Calculated properties

Q: What does GGA-PBE give for FePt (space group Imm2) (+5.4% [100]/[010] shear strain)?
A: The density of states within about 0.2 eV of the Fermi level is 0.743 states/eV per atom, the spin polarisation near the Fermi level is -49.77 % and the largest spin moment on one atom is 3.021 μB.
Measurements on unstrained FePt (chemically ordered) find an ordered moment of 2.8 μB (for Fe, neutron diffraction).

Task: estimate the r²SCAN+rVV10 result for MoReS₄ (space group P6̄m2).
Answer: density of states within about 0.2 eV of the Fermi level 0.386 states/eV per atom, spin polarisation near the Fermi level 62.85 % and largest spin moment on one atom 0.798 μB

Task: estimate the GGA-PBEsol result for C₃Ge₂Si₅ (space group I4̄m2) (biaxially strained by +1.6% in the (001) plane, cell otherwise fixed).
Answer: density of states within about 0.2 eV of the Fermi level 0.203 states/eV per atom and mean in-plane stress, positive in tension 4.309 GPa

Task: estimate the GGA-PBE result for CMo (space group P6₃/mmc).
Answer: density of states within about 0.2 eV of the Fermi level 0.376 states/eV per atom and mean Fermi velocity 3.804 10⁵ m/s

Q: What does LDA give for C₃GeSi₃Sn (space group P3m1) (under 6 GPa)?
A: The density of states within about 0.2 eV of the Fermi level is 0.234 states/eV per atom.

Q: What does r²SCAN give for bcc Mo?
A: The density of states within about 0.2 eV of the Fermi level is 0.564 states/eV per atom, the mean Fermi velocity is 8.257 10⁵ m/s, the shear modulus (Hill average) is 125.1 GPa, the Young's modulus (Hill average) is 325.9 GPa, the elastic constant C11 is 491.9 GPa and the elastic constant C12 is 165.7 GPa.
Experiment gives it a shear modulus of 126 GPa (bcc), a Young's modulus of 330 GPa (annealed), a C11 of 465 GPa (body-centered cubic, quoted earlier experiment) and a C12 of 172.4 GPa (single crystal, 298 K, adiabatic).

Task: estimate the r²SCAN result for LiMgSb (space group P4/nmm).
Answer: density of states within about 0.2 eV of the Fermi level 0.131 states/eV per atom, shear modulus (Hill average) 28.35 GPa, Young's modulus (Hill average) 69.64 GPa, elastic constant C11 87.74 GPa, elastic constant C12 24.36 GPa and elastic constant C13 21.40 GPa

Task: estimate the GGA-PBE result for CuNi3In2 (space group P-6m2).
Answer: density of states within about 0.2 eV of the Fermi level 0.495 states/eV per atom

Q: What does GGA-PBE give for Al₂CuPt (space group P4/mmm)?
A: The density of states within about 0.2 eV of the Fermi level is 0.297 states/eV per atom and the mean Fermi velocity is 7.808 10⁵ m/s.

Q: What does GGA-PBE give for CuO₃Sn (space group C2/m)?
A: The density of states within about 0.2 eV of the Fermi level is 0.426 states/eV per atom, the spin polarisation near the Fermi level is -81.35 % and the largest spin moment on one atom is 0.594 μB.

Task: estimate the GGA-PBE result for a sheet of VSn2PtS8 (+0.8% biaxial strain in its plane).
Answer: density of states within about 0.2 eV of the Fermi level 0.257 states/eV per atom, spin polarisation near the Fermi level 99.75 % and largest spin moment on one atom 0.912 μB

Q: What does GGA-PBE give for Se₅Ta₂ (space group Cmmm)?
A: The density of states within about 0.2 eV of the Fermi level is 0.601 states/eV per atom.

Task: estimate the r²SCAN result for a two-dimensional (2D) nanosheet of SSeTa.
Answer: density of states within about 0.2 eV of the Fermi level 0.792 states/eV per atom and mean in-plane Young's modulus of the sheet 104.5 N/m

Q: What does GGA-PBE give for B₄Fe (space group Pnnm) (under 2.5 GPa)?
A: The density of states within about 0.2 eV of the Fermi level is 0.336 states/eV per atom.

Q: What does r²SCAN give for HfTaC2 (space group R-3m)?
A: The density of states within about 0.2 eV of the Fermi level is 0.199 states/eV per atom.

Task: estimate the GGA-PBEsol result for BCCo₄ (space group I422) (nonmagnetic calculation).
Answer: density of states within about 0.2 eV of the Fermi level 1.642 states/eV per atom and energy relative to the ferromagnetic start 45.41 meV per Co atom

Task: estimate the LDA result for Co₂Ni₂Pd (space group R3̄m) ((0001) plane strained biaxially by +2%).
Answer: density of states within about 0.2 eV of the Fermi level 1.303 states/eV per atom, spin polarisation near the Fermi level -74.42 % and largest spin moment on one atom 1.824 μB

Q: What does WC give for In5AsSb4 (space group R3m) (on the lattice of Ga5AsSb4) (remark: doubtful)?
A: The density of states within about 0.2 eV of the Fermi level is 0.021 states/eV per atom.

Q: What does r²SCAN+rVV10 give for CInZr₂ MAX phase?
A: The density of states within about 0.2 eV of the Fermi level is 0.258 states/eV per atom.

Q: What does WC give for CN₂NbTi₂ (space group Imm2)?
A: The density of states within about 0.2 eV of the Fermi level is 0.368 states/eV per atom.

Task: estimate the LDA result for PtTl₄ (space group Im3̄m) (under 4 GPa).
Answer: density of states within about 0.2 eV of the Fermi level 0.499 states/eV per atom

Q: What does GGA-PBE give for CHf₂N₃Zr₂ (space group R3̄m)?
A: The density of states within about 0.2 eV of the Fermi level is 0.301 states/eV per atom.

Q: What does GGA-PBE give for GaSi (space group I4̄m2) (with the lattice vectors of SiSn)?
A: The density of states within about 0.2 eV of the Fermi level is 0.584 states/eV per atom and the mean Fermi velocity is 9.358 10⁵ m/s.

Q: What does rSCAN give for La₂S₆W (space group R3̄) (under 1.5 GPa) (remark: doubtful)?
A: The density of states within about 0.2 eV of the Fermi level is 0.116 states/eV per atom.